1. In6Al2SbAs7 (space group Amm2, #38): GGA-PBE volumetric mass density 5.005 g/cm³, nearest-neighbor distance averaged over all atoms 2.594 angstrom, lattice parameter a 8.652 angstrom, unit cell dimension b 8.683 angstrom, c-axis lattice parameter 12.27 angstrom, mean nearest-neighbour (NN) distance of antimony for a coordination number of 4 2.750 angstrom
2. GaB2Al3As6 (space group P31m, #157): WC orientationally averaged effective hole mass (harmonic average) 0.226 m0
3. Al8P4Sb3As (space group R3m): PET-MAD-S 1.6 (machine-learned potential) Hill shear modulus 35.55 GPa, E_VRH 90.06 GPa, single-crystal elastic constant C11 115.4 GPa, single-crystal elastic constant C12 39.60 GPa, single-crystal elastic constant C13 34.35 GPa, single-crystal elastic constant C33 132.4 GPa
4. Mn2SbBi(11-20) (space group P-6m2, #187), 8.4 Å thick layer: PW91 DOS within ~0.2 eV of E_F 0.572 states/eV per atom, spin polarization near E_F -11.09 %, max. atomic spin moment m_s 3.610 μB
5. CaF2-type platinum dialuminide(311), 10.7 Å thick layer: GGA-PBEsol nearest-neighbor distance averaged over all atoms 2.488 angstrom, separation of the film's two opposite outermost atomic planes 9.517 angstrom, shortest nearest-neighbor distance 2.433 angstrom
6. Sc5AlN6 (space group C2/m, #12): HSE06+D3(BJ) calculated bandgap 1.14 eV
7. Ga2AlAs2Sb (space group Cm), (010) surface, 6.3 Å film: HSE06@PBE ionization potential (IP) 5.30 eV
8. Na3Ta2SbO9 (space group P-3m1, #164): SevenNet-l3i5 (machine-learned potential) Hill shear modulus 103.2 GPa, E_VRH 261.3 GPa, maximum zone-centre vibrational frequency of the computational cell 910.3 cm⁻¹, Poisson's ratio ν_H in the Hill approximation 0.266, longitudinal sound speed in the polycrystalline material 7.253 km s⁻¹, shear sound speed (polycrystalline) 4.093 km s⁻¹
9. La2BiO2 (space group I4/mmm), neutral Bi vacancy, 25-atom cell: AM05 DOS within ~0.4 eV of E_F 0.218 states/eV per atom
10. Cu (space group Fm-3m): r2SCAN+rVV10 average volume per atom 11.3 Å^3/atom [experimental value: volume = 11.50 Å³/atom (diffraction)]
11. Ca2CdGe (space group Fmmm, #69): r²SCAN DOS within ~0.4 eV of E_F 0.345 states/eV per atom
12. NiSi (nickel monosilicide) (space group Pmmn, #59), (010) face, 16.4 Å thick layer: MACE-MPA-0 (machine-learned potential) (remark: doubtful) specific surface energy 1.66 J/m²
13. CdZnSSe (space group Cm, #8), Zn_i^{0} defect, cell size N_atoms = 36: GGA-PBE largest displacement magnitude among host-lattice atoms 0.117 angstrom
14. GaAl2P3 (space group P3m1), (11-20) surface, 9.7 Å film: GGA-PBEsol specific surface energy 0.96 J/m²
15. YAgTe2(100) (space group P-421m, #113), 10.4 Å thick layer: GGA-PBEsol specific surface energy 0.53 J/m²
16. alpha′-Ag3In(111), 14.7 Å thick layer: GGA-PBE calculated bandgap 0.00 eV